compound, symmetry, case, method, result, measured
Eu₂MgIn, Fm3̄m, -, DFT-r2SCAN, maximum on-site magnetic moment 6.97 μB; spontaneous magnetization 0.00 T; spin polarization ratio at the Fermi energy (absolute value) 0.0 %; energy of the lowest non-ferromagnetic order relative to the ferromagnetic state -57 meV per magnetic atom, -
Hf₂Ni₂Sn, P4₂/mnm, -, DFT-r2SCAN, cell volume per atom 17 Å³/atom, -
Li₂ZnSiSe₄, Pna2₁, -, HSEsol, ΔEf -1.0 eV atom⁻¹, -
Co₂TaWO₈, P2, -, "a Pourbaix diagram (r²SCAN+U, with tabulated energies of ions and oxides)", "max. dissolved or volatilized atom fraction (O and H not counted, pH 0, E = 1.23 to 1.8 V) 50 %; V(O-containing solid products)/V(parent) at maximum ΔG_pbx over 1.23 to 1.8 V, pH 0 0.7; maximum Pourbaix decomposition energy at pH 0 from 1.23 to 1.8 V 0.16 eV atom⁻¹", -
Mn₇VO₁₂, F4̄3m, -, DFT-r2SCAN, D_calc 4.81 g/cc; energy above the convex hull of competing phases 86 meV per atom; crystal binding energy relative to isolated atoms 5.15 eV atom⁻¹; D(EF) 0.25 per eV per atom, -
SrCaP₂Se₆, R3, -, r²SCAN+rVV10, D_calc 3.99 g/cc; energy above the convex hull of competing phases 74 meV per atom; crystal binding energy relative to isolated atoms 3.78 eV atom⁻¹, -
LiSrBi, P6₃/mmc, -, DFT-HSE06, calculated E_gap 1.1 eV, -
tetragonal zirconium dihydride, -, -, DFT-PBE, D_calc 5.61 g/cc; energy above the convex hull of competing phases -80 meV per atom; crystal binding energy relative to isolated atoms 4.15 eV atom⁻¹; D(EF) 0.20 per eV per atom, "density 5.6 g/cm³ (298 K), cohesive energy 4.19 eV per atom"
Zr₃O₅(SeO₄), P3̄, -, r²SCAN+rVV10, cell volume per atom 14 Å³/atom, -
CeCuP, P6₃/mmc, -, DFT-r2SCAN, maximum on-site magnetic moment 0.96 μB; spin polarization ratio at the Fermi energy (absolute value) 0.0 %, -
lanthanum oxyselenide (La₂O₂Se), P3̄m1, -, r²SCAN+rVV10, ΔEf -3.4 eV atom⁻¹, -
LiPbF₃, Pm3̄m, -, DFT-PBE, D_calc 7.42 g/cc; energy above the convex hull of competing phases 66 meV per atom; crystal binding energy relative to isolated atoms 4.14 eV atom⁻¹, -
TiFeAs, Pnma, spin-paired calculation, DFT-r2SCAN, D_calc 7.40 g/cc; crystal binding energy relative to isolated atoms 4.64 eV atom⁻¹; D(EF) 0.85 per eV per atom, -
magnesium orthotitanate (Mg₂TiO₄), Pbam, -, DFT-HSE06, calculated E_gap 4.2 eV, -
Li₉(CN₂)₄(N₃), I4̄, -, DFT-r2SCAN, magnetic moment 0.0 μB/atom, -
CeMgAl4C4, P-3m1, -, DFT-r2SCAN, cell volume per atom 12 Å³/atom, -